According to MACE-MPA-0 (machine-learned potential), NiCu3Ta12 (space group I4/mmm, No. 139) (remark: without LO-TO splitting) has a highest zone-center phonon of 187 cm-1.
At the optB86b-vdW level, TaZr2S6 (space group C2/m, No. 12) shows a density of states within about 0.2 eV of the Fermi level of 0.344 states/eV per atom.
At the PBEsol level, Tl3AsSe3 (space group R3m, No. 160) (+1.5% uniaxial strain along [1-100]) shows a lowest optical phonon at the zone centre (negative if imaginary) of 19.35 cm⁻¹.
According to HSE06, Al3AuZr2 (space group R-3m, No. 166) has a density of states within about 0.2 eV of the Fermi level of 0.426 states/eV per atom.
At the r2SCAN level, MoAs2 (space group C2/m) shows a volume of 17.0 Å³/atom. In the lab, MoAs2 (C2) shows a volume of 16.77 Å³/atom (diffraction).
At the r2SCAN+SOC level, ZnIrLaCa (space group Amm2, No. 38) (-0.75% uniaxial strain along [001]) shows a density of states within about 0.2 eV of the Fermi level of 0.631 states/eV per atom and a mean Fermi velocity of 3.576 10⁵ m/s.
At the r2SCAN level, PbSnTe2 (space group P-1) (C2/m order) shows a volume of 33.6 Å³/atom.
At the TM level, BiNaS2 (space group R3m, No. 160) shows a formation energy of -0.82 eV/atom.